DFT results

compound, symmetry, case, method, remark, result, measured
PtS2, Fd-3m, -, HSE06, -, volume per atom 21 Å3/atom, PtS2 (P-3m1): volume = 18.26 Å³/atom (diffraction)
monoclinic Ti2MnCu2O8, C2/m, -, "r2SCAN+U, with HSE06's ε∞", -, low-frequency dielectric constant 22, -
tetragonal Cd5OS4, I-4m2, -, phonons at Γ and the response to a field (r2SCAN), -, DC dielectric constant specified in the AMSET settings 9.9; ħω_po 39 meV, -
HfTa4WN6, P3, -, "a learned potential, harmonic, on a structure that the potential relaxed and DFT didn't", -, "wavenumber of the lowest-lying q = 0 optical phonon computed with an ML potential (negative for an unstable mode) 140 cm-1; MLIP highest zone-center phonon frequency without the non-analytical correction 715 cm-1; lowest cell-doubling zone-boundary phonon frequency (MLIP, imaginary modes shown as negative) 98 cm-1; largest imaginary phonon frequency from a machine-learning potential (given as negative, 0 if none) 0 cm-1; highest phonon wavenumber calculated with a machine-learning force field 715 cm-1; ⟨ωph⟩ (ML potential) 395 cm-1", -
BiGe2O6, P-31m, (10-12) surface, r2SCAN+rVV10, -, WF 6.8 eV, -
cubic Nb13Ge3, Fm-3, -, r²SCAN, -, incompressibility 182 GPa, -
rock salt scandium monosulfide, -, -, r²SCAN, -, volume per atom 18 Å3/atom, volume = 17.23 Å³/atom (diffraction)
tetragonal Pb2InLi, P4/mmm, spin-orbit: if heavy, "Eliashberg theory (on r2SCAN's linear response, with PBEsol's spin-orbit correction)", -, "r2SCAN superconducting coherence length in the clean limit, including any spin-orbit correction 90 nm; relative spread of the superconducting gap over the Fermi surface (r2SCAN, with any SOC correction) 21 %; λ⟨ω²⟩ (r2SCAN, with any SOC correction) 76 meV²", -
Ba2PbTiO6, Amm2, -, HSE06, -, computed energy gap 1.6 eV, -
Nb5MoSnTe, Pmm2, -, r2SCAN+rVV10, -, volume per atom 18 Å3/atom, -
monoclinic Al5Mg3YC6, Cm, -, r2SCANh, -, volume per atom 12 Å3/atom, -
monoclinic Mo3Te2Se4(20-3) surface, Cm, -, r2SCAN+rVV10, may be polar, surface energy σ 0.7 J m-2, -
tetragonal Ga5LuNd2O12, I4_122, -, HSE06, 4f levels left out, computed lowest direct bandgap 5.02 eV, -
orthorhombic K2HfSi3O9·H2O, P2_12_12_1, -, r²SCAN, -, D_calc 3.42 g/cm³; decomposition energy (negative if stable) -3 meV per atom; cohesive energy per atom 5.81 eV/atom, -
orthorhombic CuLa3O, Pnma, spin-orbit: if heavy, "phonons alone in r2SCAN, at 300 K", -, phonon contribution to the electrical resistivity at 300 K 149.81 micro-ohm cm; electron λ_mfp(300 K) 2.3 nm, -
wurtzite magnesium sulphide, -, temperature: 300, Boltzmann equation in r2SCAN, -, "average κL at 300 K (BTE, r2SCAN) 40.67 W/(m K); r2SCAN phonon thermal conductivity κph in the direction of poorest heat conduction at 300 K 39.9 W/(m K); κph anisotropy ratio (max/min, 300 K, r2SCAN-BTE) 1.06; r2SCAN Boltzmann-equation mean phonon linewidth relative to frequency at 300 K 0.63 %; fraction of the phonon thermal conductivity carried by interband tunneling at 300 K (r2SCAN BTE) 0.18 %", -
TiTaOs4AlSi, P4/mmm, -, HSE06, -, computed lowest direct bandgap 0.41 eV; D_calc 15.42 g/cm³; decomposition energy (negative if stable) 24 meV per atom, -
monoclinic Cu3K5O4, P2_1, -, r2SCAN+U, -, D_calc 2.95 g/cm³, -
tetragonal lanthanum oxytelluride (La2O2Te), I4/mmm, -, r²SCAN, -, incompressibility 72 GPa, -
tetragonal Be5Li2P4, P-42m, -, r2SCAN+rVV10, -, net magnetization 0.0 Bohr magnetons per atom, -
rhombohedral Al3Ca, R-3m, -, r²SCAN, -, formation enthalpy -0.3 eV/atom, -
orthorhombic InSb3S6, Cmc2_1, -, HSE06+D3, -, formation enthalpy -0.3 eV/atom, -
monoclinic ZnLiSi3N5, P2_1, -, HSE06, -, formation enthalpy -1.0 eV/atom, -
trigonal MoSiSe4, P-3m1, -, vdW-DF-cx, -, net magnetization 0.0 Bohr magnetons per atom, -